{"formula": "anatase HfO2", "sg": "I41/amd", "xc": "DFT (LDA)", "computed band gap [eV]": 4.43, "experiment": "HfO2 (monoclinic, P21/c): band gap 5.7 eV"}
{"formula": "Ba₃CdF₈", "sg": "Pm, monoclinic", "case": "uniaxial [100] strain of +1.2%", "xc": "SevenNet-l3i5 (machine-learned potential)", "volume [Å³/atom]": 17.7}
{"formula": "cubic BaTiO3", "sg": "Pm-3m", "xc": "DFT (PBE)", "volume [Å³/atom]": 13.1, "experiment": "volume 12.89 Å³/atom (diffraction)"}
{"formula": "ZrTiS4", "sg": "P-4m2", "xc": "DFT (PBEsol)", "density [g/cm³]": 3.936, "mean distance to the nearest neighbour [Å]": 2.472, "lattice constant a [Å]": 4.270, "lattice constant c [Å]": 6.184, "mean distance from the S site to its 2 nearest neighbours [Å]": 2.472}